AM05+SOC gives trigonal AlCuW (#151) (remark: doubtful: it includes the strain energy of another functional's geometry) a formation energy per atom of 0.23 eV per atom. HSE predicts that orthorhombic BaO₃ (#41) has a computed band gap of 4.32 eV. r²SCAN gives monoclinic CuSTe₂ (#8) (constrained to the AgTe₂S lattice) an average nearest-neighbour interatomic distance of 2.446 angstrom and an average of the 5 shortest interatomic distances from the Cu site of 2.672 angstrom. HSE predicts that β-Bi₂O₁₁Ti₄ (uniaxial [010] strain of +1%) has a cell volume per atom of 12.2 Å³/atom. When unstrained Bi2O11Ti4 (C2/m) is measured, the volume is 12.24 Å³/atom (diffraction). r²SCAN gives NaLiCoSnO4 (P2/m) (remark: doubtful: the cell and its end members may not have kept one structure) an energy relative to the composition-weighted average of Na₂CoSnO₄ and Li₂CoSnO₄ in their P2/m forms of 33.05 meV/atom. GGA-PBEsol gives orthorhombic B₃In₂P₂Sb₃ (#44) (constrained to the In₂B₃As₂Sb₃ lattice) (remark: without LO-TO splitting) a highest phonon wavenumber at q = 0 (without LO–TO splitting) of 542 1/cm. vdW-DF3-opt1 predicts that GaAl2PAs2 (I-4m2) (remark: doubtful) has a me* of 0.14 m0. HSE predicts that rhombohedral Au₃Ca₂Si (#166) (constrained to the Ca₂Pd₃Si lattice) has a computed band gap of 0.00 eV.